Computed values

| crystal | space group | system | functional | result | measured |
|---|---|---|---|---|---|
| TaZr₂HfO₈ | P-4m2, No. 115 | (100) in-plane biaxial strain of -1% | PET-OMAD-S (machine-learned potential) | energy relative to the unstrained cell 2.417 meV/atom; mean in-plane stress, positive in tension -3.560 GPa | - |
| B1 cesium iodide | - | - | DFT-LDA | theoretical band gap 3.55 eV | CsI (Pm-3m): band gap = 6.2 eV |
| NbBiTe₄ | P2₁/m, No. 11 | - | r²SCAN+D3(BJ) | density of states within about 0.4 eV of the Fermi level 0.627 states/eV per atom | - |
| CuGeO2 | P4/nmm | - | rev-vdW-DF2 | formation energy -0.88 eV per atom | - |